Computed values

With LDA, we obtain for Ag2Se3 (No. 166) a volume of 19.7 A^3/atom.

With r2SCAN+D3(BJ), we obtain for C14H4Se12 (No. 2) a D_calc of 3.601 g/cm³, an average nearest-neighbor distance of 1.494 Å, a cell parameter a of 6.444 Å, a unit cell dimension b of 6.581 Å, a lattice parameter c of 12.88 Å and a mean Se-site bond distance (CN = 2) of 1.901 Å.

Calculations on Zr6FeCd5 (No. 71) (at 6 GPa) with WC yield an average DOS within approximately ±0.4 eV of the Fermi level of 0.768 states/eV per atom.

Calculations on C6H4S4 (P-1) (at 0.5 GPa) with HSE12 yield a calculated direct gap E_g,dir of 2.929 eV and a hole eff. mass (directional harmonic avg.) of 2.130 m₀.

With rev-vdW-DF2, we obtain for Pt3SSe5 (P31m) (+0.5% uniaxial strain along [11-20]) an E_strain of 0.204 meV atom⁻¹ and a tension-positive uniaxial stress of 0.563 GPa.

With r2SCAN+rVV10, we obtain for Zr8SiC3 (No. 166) a volume of 18.8 A^3/atom.

Calculations on VPt3 (Pm-3m) (+2% biaxial strain in the (001) plane) with PBEsol yield an average DOS within approximately ±0.2 eV of the Fermi level of 1.102 states/eV per atom, a DOS spin polarization near E_F of 74.37 %, a max. atomic spin moment m_s of 1.399 Bohr magnetons, an E_strain of 12.82 meV atom⁻¹ and a ⟨σ_∥⟩ (tension positive) of 6.808 GPa. When unstrained VPt3 (phase not stated) is measured, the ordered moment is 1 μB (for V, 1.7 K, atomically ordered).

With PET-OMat-S (machine-learned potential), we obtain for MgLu2S3 (P-3m1) a formation energy from the elements of -1.71 eV/atom.

Calculations on Sc3CoAg2 (No. 65) (-1.2% biaxial strain in the (001) plane) with PET-OMat-S (machine-learned potential) yield an E_strain of 1.594 meV atom⁻¹ and a ⟨σ_∥⟩ (tension positive) of -1.154 GPa.

With WC, we obtain for Co3Pt2 (No. 164) (-0.75% biaxial strain in the (0001) plane) a calculated E_g of 0.00 eV.

Calculations on PbGeSi4N8 (I-4) with PBEsol yield an electron effective mass of 0.40 m₀.

Calculations on 4Hc-TaSe2 (No. 186) with r2SCAN+D3(BJ) yield an average DOS within approximately ±0.4 eV of the Fermi level of 0.635 states/eV per atom.

With vdW-DF-C09, we obtain for RbKTe5 (No. 8) a volume of 37.0 A^3/atom.

With r2SCAN, we obtain for Cd3Hg2SSe4 (No. 160) (+1% uniaxial strain along [0001]) a volume of 28.6 A^3/atom.

With SevenNet-0 (machine-learned potential), we obtain for Ba2La2O5 (No. 123) a frequency of the lowest Γ-point optical mode (negative values denote imaginary frequencies) of -113.5 1/cm.

Calculations on Mo2RhCu5 (No. 38) (on the lattice of Mo2RhCo5) with HSE06 yield a calculated E_g of 0.00 eV.

With HSE06, we obtain for InAl4AsPSb3 (No. 1) (P1 order with 80% unlike pairs) a total energy with respect to the Cm-ordered phase of -0.615 meV atom⁻¹.

Calculations on PbIn2O4 (No. 227) with BEEF-vdW yield a formation energy from the elements of -1.48 eV/atom.

With optB88-vdW, we obtain for FeIrPtGa (No. 216) (remark: doubtful: it includes the strain energy of another functional's geometry) a formation energy from the elements of -0.20 eV/atom.

With v2-sregTM, we obtain for TaIr2 (Cmmm) an average DOS within approximately ±0.2 eV of the Fermi level of 0.476 states/eV per atom.

With PBEsol+DMFT, we obtain for monoclinic NiWO4 (at 6 GPa) a calculated E_g of 2.89 eV. Experimentally, NiWO4 (wolframite, P2/c) at ambient pressure has a band gap of 2.97 eV.

Calculations on Ba2UMnS6 (No. 225) with TASK yield a net spin moment of 0.50 μB/atom.

Calculations on Hf3Nb2N5 (No. 12) with r2SCAN yield a formation energy from the elements of -1.71 eV/atom.

Calculations on Pd2AuCuSn4 (No. 164) with PBEsol yield a compression modulus of 107 GPa.

Calculations on C10H4N2S2 (No. 2) (at 2 GPa) with HSE06+D3(BJ) yield a calculated direct gap E_g,dir of 2.734 eV and a hole eff. mass (directional harmonic avg.) of 1.407 m₀.

Calculations on MgSbTe2Cl (No. 12) with PBEsol yield an electron effective mass of 0.22 m₀.

With LDA, we obtain for Fe3Sn (No. 223) a net spin moment of 1.76 μB/atom. Experimentally, Fe3Sn (P63/mmc) has a net moment of 1.7 μB/atom (at 2 K, by SQUID magnetometry, on a single crystal).

Calculations on ordered MgS0.25Se0.75 (No. 38) (+3.6% biaxial strain in the (001) plane) with HSE06 yield a distance from selenium to the furthest atom in its first coordination sphere of 2.598 Å and a lattice strain perpendicular to the (001) planes of -5.338 %.

With vdW-DF3-opt1, we obtain for R-Nb2O5 (C2/m) (+2.4% uniaxial strain along [001]) (remark: doubtful) a hole eff. mass (directional harmonic avg.) of 1.964 m₀.

With AM05, we obtain for HfRhGa (No. 189) a formation energy from the elements of -0.84 eV/atom.

Calculations on Ca3GeO5 (No. 215) (-1.5% biaxial strain in the (001) plane) with LDA yield an electron effective mass of 0.43 m₀.

Calculations on MnPt3 (No. 123) (+1.6% biaxial strain in the (001) plane) with PBEsol+DMFT yield a largest long-lived d-shell local moment in the paramagnetic state of 3.625 Bohr magnetons and an instantaneous d-shell moment (maximum over sites) of 3.777 Bohr magnetons.